With PBE0, we obtain for hexagonal pentatitanium trisilicide a magnetization M of 0.00 μ_B/atom. With BEEF-vdW, we obtain for MnSiO3 [P21/c] (remark: in its own antiferromagnetic order) a magnetization M of 0.00 μ_B/atom. Calculations on fcc calcium with r²SCAN+D3 yield a magnetization M of 0.00 μ_B/atom. With r²SCAN+D4, we obtain for cubic europium titanium oxide (remark: in its own antiferromagnetic order) a magnetization M of 0.00 μ_B/atom. As measured, EuTiO3 (I4/mcm) has a saturation moment per atom of 1.386 μB (powder, in a saturating field, 1.3 K, saturation magnetisation above 1.4 T). Calculations on tetragonal cesium superoxide [I4/mmm] with vdW-DF3-opt2 yield a magnetization M of 0.33 μ_B/atom. With optB86b-vdW, we obtain for platinum [Fm-3m] a magnetization M of 0.00 μ_B/atom. With B3LYP, we obtain for Rh<sub>2</sub>Si [Pnma] a magnetization M of 0.10 μ_B/atom. Calculations on alpha-lithium iridate [C2/m] with HSE06 yield a magnetization M of 0.17 μ_B/atom. Calculations on CdGdCsSe<sub>3</sub> [Cmcm] with BLYP (remark: in its own antiferromagnetic order) yield a magnetization M of 0.00 μ_B/atom. With vdW-DF-cx, we obtain for C14 Cr<sub>2</sub>Ti [P6<sub>3</sub>/mmc] a magnetization M of 0.00 μ_B/atom. With PBE+U, we obtain for spinel iron chromium sulfide [Fd-3m] a magnetization M of 1.43 μ_B/atom. In experiments on it, the saturation moment per atom is 0.227 μB (spinel). Calculations on kagome Fe3Sn2 [R-3m] with r²SCAN0 yield a magnetization M of 1.72 μ_B/atom. Measurements on it find a net moment of 1.26 μB/atom (roughly, at 5 K, by magnetometry, on a single crystal). With r²SCAN+rVV10, we obtain for Y5Sn3 [P63/mcm] a magnetization M of 0.03 μ_B/atom. Calculations on hexagonal YMO [P6<sub>3</sub>cm] with vdW-DF2 (remark: in its own antiferromagnetic order) yield a magnetization M of 0.00 μ_B/atom. In experiments on YMnO3 (hexagonal, P63cm), the saturation moment per atom is 0.04 μB (in a saturating field, average per Mn over oxygen-deficient strained film on Al2O3 with coexisting ferromagnetic and antiferromagnetic regions, SQUID magnetometry). Calculations on Ni2TiSn [Fm-3m] with r²SCAN+D3 yield a magnetization M of 0.00 μ_B/atom. Calculations on tolbachite (cupric chloride) with PBEsol (remark: in its own antiferromagnetic order) yield a magnetization M of 0.00 μ_B/atom. With r²SCAN0, we obtain for cobalt metatitanate [R-3] (remark: in its own antiferromagnetic order) a magnetization M of 0.00 μ_B/atom. Calculations on CoCO3 [R-3c] with r²SCAN+D3 (remark: D3 may have made this false; in its own antiferromagnetic order) yield a magnetization M of 0.00 μ_B/atom. Calculations on strontium ferrite [P6<sub>3</sub>/mmc] with B3LYP yield a magnetization M of 0.62 μ_B/atom. As measured, SrFe12O19 (P63/mmc) has a saturation moment per atom of 0.631 μB (M-type hexagonal ferrite, per formula unit, at 0 K). With r²SCAN0, we obtain for SnFeRh<sub>2</sub> [I4/mmm] a magnetization M of 1.09 μ_B/atom. In the lab, SnFeRh2 (I4/mmm) shows a saturation moment per atom of 0.925 μB. With rVV10, we obtain for D022 VPt3 [I4/mmm] (remark: in its own antiferromagnetic order) a magnetization M of 0.00 μ_B/atom. Experimentally, it has a saturation moment per atom of 0.025 μB (4.2 K, high-field magnetization to 150 kOe). Calculations on Co<sub>2</sub>Na<sub>7</sub>O<sub>6</sub> [C2/c] with vdW-DF2 (remark: in its own antiferromagnetic order) yield a magnetization M of 0.00 μ_B/atom. With BLYP, we obtain for Al<sub>2</sub>Mn<sub>3</sub>Si<sub>3</sub>O<sub>12</sub> [Ia-3d] (remark: in its own antiferromagnetic order) a magnetization M of 0.00 μ_B/atom. With vdW-DF3-opt2, we obtain for niobium iron antimonide [F-43m] a magnetization M of 0.00 μ_B/atom. With PBE0, we obtain for rock-salt uranium monoxide a magnetization M of 1.07 μ_B/atom. Calculations on AuEuSb [P6<sub>3</sub>/mmc] with RPBE yield a magnetization M of 2.33 μ_B/atom. When it is measured, the saturation moment per atom is 2.28 μB (single crystal, in a saturating field, along c, Isothermal magnetization at 2 K). With r2SCAN, we obtain for InGdBa<sub>2</sub>Te<sub>5</sub> [Cmc2<sub>1</sub>] (remark: in its own antiferromagnetic order) a magnetization M of 0.00 μ_B/atom. With r²SCAN+D3, we obtain for tetragonal pentavanadium trisilicide a magnetization M of 0.00 μ_B/atom. Calculations on gamma-tungsten oxide (W<sub>18</sub>O<sub>49</sub>) with PBEsol yield a magnetization M of 0.00 μ_B/atom. Calculations on trippkeite (copper(II) metaarsenite) with optB86b-vdW yield a magnetization M of 0.14 μ_B/atom. Measurements on CuAs2O4 (P42/mbc) find a net moment of 0.15 μB/atom (at 1.85 K, by SQUID magnetometry, on randomly oriented crystals). With r²SCAN+rVV10, we obtain for dichromium nitride [P-31m] (remark: in its own antiferromagnetic order) a magnetization M of 0.00 μ_B/atom. Calculations on A15 V<sub>3</sub>Ge [Pm-3n] with MS2 yield a magnetization M of 0.12 μ_B/atom.